Computed values

DFT-r2SCAN predicts that Tc4FeGe3 (space group P-31m) has a largest atomic moment of 2.55 μB, a magnetisation of 0.00 T, a size of the spin polarisation at Fermi level of 0.00 % and a lead of parallel spins over the best other order of -124 meV per magnetic atom. DFT-r2SCAN predicts that AgHf8O32Zr7 (space group P1, No. 1) (remark: the magnetic order is undecided) has a largest atomic moment of 0.44 μB, a magnetisation of 0.02 T and a lead of parallel spins over the best other order of 0.0 meV per magnetic atom. r²SCAN+rVV10 predicts that Bi2La4O (space group I4mm, No. 107) has a largest atomic moment of 0.31 μB, a magnetisation of 0.09 T and a size of the spin polarisation at Fermi level of 35 %. r²SCAN+rVV10 predicts that CuSb8Te7U8 (space group I4mm, No. 107) has a largest atomic moment of 2.68 μB, a magnetisation of 0.38 T, a size of the spin polarisation at Fermi level of 70 % and a lead of parallel spins over the best other order of 14 meV per magnetic atom. DFT-r2SCAN gives O5ScTi2 (space group C2/c, No. 15) (remark: the magnetic order is undecided) a largest atomic moment of 0.34 μB, a magnetisation of 0.13 T, a size of the spin polarisation at Fermi level of 100 % and a lead of parallel spins over the best other order of 3 meV per magnetic atom. DFT-HSE06 predicts that F48Na8Ni8SbTl7 (space group P3, No. 143) (remark: the magnetic order is undecided) has a largest atomic moment of 1.76 μB, a magnetisation of 0.00 T and a lead of parallel spins over the best other order of 0.0 meV per magnetic atom. r²SCAN+U predicts that Cu16GaO24Sr7 (space group P1, No. 1) has a largest atomic moment of 0.60 μB and a magnetisation of 0.00 T. DFT-r2SCAN predicts that Fe2Co3Ga (space group P-3m1) has a largest atomic moment of 3.00 μB, a magnetisation of 1.71 T, a size of the spin polarisation at Fermi level of 63 % and a lead of parallel spins over the best other order of 116 meV per magnetic atom. r²SCAN+U gives CrO48Sc7Sr16W8 (space group P-1, No. 2) (remark: the magnetic order is undecided) a largest atomic moment of 2.36 μB, a magnetisation of 0.06 T and a lead of parallel spins over the best other order of -21 meV per magnetic atom. In the lab, GdPt (Pnma) shows a net moment of 3.35 μB/atom (at 4.2 K, from the spontaneous magnetisation). BEEF-vdW predicts that GdPt (space group Pnma, No. 62) (remark: the magnetic order is undecided) has a largest atomic moment of 6.96 μB, a magnetisation of 1.76 T, a size of the spin polarisation at Fermi level of 12 % and a lead of parallel spins over the best other order of 0.0 meV per magnetic atom. Experimentally, Mn (I-43m) has an ordered moment of 0.6 μB (for Mn). DFT-r2SCAN predicts that Mn (space group P4132) has a largest atomic moment of 3.76 μB, a magnetisation of 0.00 T and a size of the spin polarisation at Fermi level of 0.00 %. DFT-r2SCAN gives Co4FeNi7 (space group P4/mmm, No. 123) a largest atomic moment of 3.13 μB, a magnetisation of 1.41 T, a size of the spin polarisation at Fermi level of 61 % and a lead of parallel spins over the best other order of 40 meV per magnetic atom. r²SCAN+rVV10 predicts that UReB4 (space group Pbam) has a largest atomic moment of 1.33 μB, a magnetisation of 0.00 T, a size of the spin polarisation at Fermi level of 0.00 % and a lead of parallel spins over the best other order of -31 meV per magnetic atom. Experimentally, Bi2Fe4O9 (Pbam) has an ordered moment of 3.73 μB (single crystal, for Fe, 15 K, single-crystal neutron diffraction). r²SCAN+U gives Bi2Fe4O9 (space group Pbam) a largest atomic moment of 3.95 μB, a magnetisation of 0.00 T and a lead of parallel spins over the best other order of -191 meV per magnetic atom. r²SCAN0 gives Ba3Mg8O32P8Sb (space group P-1, No. 2) (remark: the magnetic order is undecided) a largest atomic moment of 0.22 μB and a magnetisation of 0.02 T. DFT-r2SCAN gives CeFeGe3 (space group I4mm) a largest atomic moment of 1.44 μB, a magnetisation of 0.01 T and a size of the spin polarisation at Fermi level of 34 %.